Simulation summary

Ba2GaNbO6 (space group No. 123), -1.6% uniaxial strain along [100] / DFT (r2SCAN) (remark: doubtful) / hole mass (harmonic mean over directions): 1.493 m_e
Hg2Al3 (space group No. 164) / WC / density of states within about 0.2 eV of the Fermi level: 0.356 states/eV per atom
PbSn2ZnS4 (space group No. 25) / SevenNet-0 (machine-learned potential) / lowest optical phonon at the zone centre (negative if imaginary): -144.0 cm⁻¹
Ta4RhNi (space group I422), on the lattice of Ta4RhSn / HSE12s / calculated band gap: 0.00 eV
Zr5Ir4Co (space group No. 123) / SevenNet-l3i5 (machine-learned potential) / volume: 17.7 Å³ per atom
MgIrF6 (space group R-3) / SevenNet-0 (machine-learned potential) / elastic constant C44: 37.27 GPa / Poisson's ratio (Hill average): 0.116 / longitudinal speed of sound in a polycrystal: 3.417 km/s / transverse speed of sound in a polycrystal: 2.252 km/s / elastic Debye temperature: 304.5 K
C6H8I4Hg2N2 (space group No. 2) / r²SCAN+D4 / volume: 18.0 Å³ per atom
Ba2SrSb2 (space group No. 164) / HSE06+SOC / calculated band gap: 0.62 eV
InGeS3 (space group No. 12) / evGW0@r²SCAN / calculated band gap: 1.99 eV
SrZrSb2 (space group No. 166), on the lattice of SrTiSb2 / MS2 / density of states within about 0.2 eV of the Fermi level: 0.227 states/eV per atom / mean Fermi velocity: 6.396 10⁵ m/s
Al2PAs (space group No. 31), -1.2% uniaxial strain along [010] / DD-r²SCANH / calculated band gap: 2.49 eV
orthorhombic copper germanate, +4.5% shear strain between [001] and [100] / OFR2 (remark: doubtful: the run may have ended in a false, metastable or unconverged electronic or spin state) / calculated band gap: 0.00 eV [measured: unstrained CuGeO3 (Pmma): optical gap 3.5 eV (roughly, at an unstated temperature, from the absorption edge)]
In2AlGaTe4 (space group No. 8) / DFT (r2SCAN) / reflectance at 589 nm: 43.70 % / refractive index at 589 nm: 4.526 / extinction coefficient at 589 nm: 1.272 / refractive index at 193 nm: 1.292 / extinction coefficient at 193 nm: 2.315
rock-salt TiC (space group Fm-3m) / MEAM (force field) / volume: 10.8 Å³ per atom [measured: volume 10.13 Å³/atom (diffraction)]
CaTa2O6 (calcium metatantalate) (space group No. 123) / DFT (r2SCAN) / bulk modulus: 219 GPa
GeSnC (space group Ima2), at 9 GPa / DFT (r2SCAN) / volume: 16.3 Å³ per atom
Ge4SnS2Se3 (space group No. 166) / DFT (PBEsol) / formation energy: -0.28 eV per atom
MnRh2S4 (space group No. 227) / vdW-DF2 (remark: without LO-TO splitting) / highest zone-center phonon frequency: 320 cm⁻¹
In5GaNAs5 (space group Cm), at 2 GPa / DFT (r2SCAN) / lattice constant a: 21.17 Å / lattice constant b: 4.095 Å / lattice constant c: 7.146 Å / density: 5.877 g/cm³ / mean distance to the nearest neighbour: 2.403 Å / shortest distance from In to its first shell of neighbours: 2.218 Å
famatinite-type Cu3SbSe4, -2.25% biaxial strain in the (110) plane / BEEF-vdW / density of states within about 0.2 eV of the Fermi level: 0.297 states/eV per atom
NiN4H6O4 (space group C2/m), at 6 GPa / hybrid DFT (HSE06) / calculated band gap: 2.88 eV
Y2MnRu2 (space group Immm) / r²SCAN+rVV10 / formation energy: -0.29 eV per atom
Pt5SSe8Te (space group No. 156) / rev-vdW-DF2 / volume: 20.6 Å³ per atom
Au3TeSe3Br (space group No. 160) / hybrid DFT (HSE06) / calculated smallest direct gap: 1.623 eV